## V$_6$Sn$_2$C (vanadium tin carbide) (space group No. 164), (10$\bar{1}$0)-oriented surface
DFT-PBEsol results
vacuum work function: 4.4 eV

## AcNiO2 (space group P4/mmm)
DFT (r2SCAN) results
formation energy: -2.4 eV/atom

## hexagonal Laves phase HfFe$_2$
DFT (r2SCAN) results
site magnetic moment (max.): 2.56 μ_B
magnetic polarization J: 0.98 T
modulus of the electron spin polarization P(E$_F$): 15 %
min(E$_{non}$-FM) − E$_{FM}$: 141 meV per magnetic atom
measured: HfFe2 (MgCu2 type, Fd-3m): saturation moment per atom 0.973 μB

## Sc$_2$Ga$_3$N$_5$ (scandium gallium nitride) (space group No. 10)
DFT (r2SCAN) results
net magnetic moment μ: 0.0 Bohr magnetons per atom

## CoF$_2$ (cobalt fluoride) (space group No. 60)
r2SCAN+rVV10 results
cell volume per atom: 11 Å³ per atom
measured: CoF2 (P42/mnm): volume 11.68 Å³/atom (diffraction)

## TiGeNOF$_9$ (space group No. 198)
DFT (r2SCAN) results
formation energy: -2.5 eV/atom

## ZnNbN (space group Pnma)
DFT (r2SCAN) results
cell volume per atom: 13 Å³ per atom

## HfTiMn3SiH3 (space group R3m)
DFT-PBEsol results
computed E$_{gap}$: 0.0 eV

## MgZnS$_2$ (magnesium zinc sulfide) (space group No. 33), wavelength: 1064
crystal optics for second-harmonic generation (r2SCAN's bands, shifted to HSE06's gap) results
optical birefringence at 1064 nm: 0.022
minimum phase-matchable second-harmonic wavelength λ$_{SH}$: 924 nm

## intermetallic TaFe$_2$Rh (space group No. 123)
DFT (r2SCAN) results
remark: the magnetic order is undecided
site magnetic moment (max.): 3.03 μ_B
magnetic polarization J: 1.07 T
modulus of the electron spin polarization P(E$_F$): 21 %
min(E$_{non}$-FM) − E$_{FM}$: 0.0 meV per magnetic atom

## In$_2$SiO$_5$ (space group No. 2)
DFT (r2SCAN) results
formation energy: -2.3 eV/atom

## LaMgTiN3 (space group I4mm)
DFT (r2SCAN) results
net magnetic moment μ: 0.0 Bohr magnetons per atom